Computed values

Formula  Symmetry  Method  Result  experimental value
EuMn2Sb2  P-3m1  r2SCAN+rVV10  permittivity at 633 nm (ε1) 12; permittivity at 633 nm (ε2) 9.3  -
Cs2KNbTe4  I-42m, #121  r2SCAN+rVV10  electron density of states mass 0.87 m_e; effective density of conduction states at 300 K 2e+19 per cm³; distance to the next conduction band 0.07 eV; hole mass 1.0 m_e; hole density of states mass 1.7 m_e; effective density of valence states at 300 K 5.7e+19 per cm³  -
C18H10N2SSe  Pmn21, #31  r2SCAN+rVV10 shifted to the HSE06 gap  refractive index at 589 nm (along a) 2.37; refractive index at 589 nm (along b) 2.27; refractive index at 589 nm (along c) 1.85  -
ZrNiP  P-6m2, #187  r2SCAN  interband ε2 (3 eV) 13; interband ε2 (5 eV) 12  -
Sm2RuGe2  C2/m, #12  r2SCAN  reflectance (450 nm) 44 %; reflectance (550 nm) 44 %; reflectance (633 nm) 45 %; reflectance (650 nm) 46 %  -
Y2IrPd  Fm-3m  r2SCAN  bulk modulus 118 GPa  -
Hf6ZrTi2  P6/mmm, #191  r2SCAN  states at Fermi level with spin-orbit coupling 0.71 per eV per atom; cohesive energy with spin-orbit coupling 5.62 eV/atom  -
zirconium fluoride (ZrF4)  Ccce, #68  r2SCAN+rVV10  nearest neighbours (Zr–F) 2.11 Å  -
Y3Mg3RhCuGa  P-6  r2SCAN  wavelength (dip in reflectance) 650 nm; reflectance (dip in reflectance) 58 %  -
PtAuCl4  P-1, #2  r2SCAN+rVV10  electron density of states mass 6.8 m_e; effective density of conduction states at 300 K 4.4e+20 per cm³; distance to the next conduction band of its spin 0.97 eV; hole mass 1.3 m_e; hole density of states mass 3.8 m_e; effective density of valence states at 300 K 1.8e+20 per cm³  -
Ca3Ga2Sn2  C2/m, #12  r2SCAN  colour CIELAB (L*) 76; colour CIELAB (a*) -4; colour CIELAB (b*) 1; colour CIELAB (C*) 4  -
lithium metatantalate (LiTaO3)  P4/mbm, #127  HSE06  calculated band gap 3.88 eV  LiTaO3 (R3c): band gap 4.8 eV (powder, UV-vis diffuse reflectance)
Cs2RbAsCl6  Fm-3m  r2SCAN+rVV10 shifted to the HSE06 gap  refractive index at long wavelengths 1.81; electronic permittivity 3.27; refractive index at 589 nm 1.86; Abbe number 20; onset of direct absorption at 1 per μm 4.28 eV; calculated onset above band gap 0.00 eV  -
Ag2Au2Sn  P4/mbm, #127  r2SCAN  unscreened plasma energy of free electrons 6.30 eV; least unscreened plasma energy over polarisations 6.15 eV; lowest plasmon 10.71 eV; plasmonic quality −ε1/ε2 at 633 nm 1.5; sunlight absorbed by an opaque piece 20 %; daylight through a 10 nm film 29 %  -
LiSrBr3  C2/c, #15  HSE06  calculated least direct gap 5.57 eV; calculated band gap with spin-orbit coupling 5.48 eV  -
PbFeIO6  P312, #149  r2SCAN  nearest neighbours (I–O) 1.89 Å; nearest neighbours (Fe–O) 2.02 Å; nearest neighbours (Pb–O) 2.55 Å  -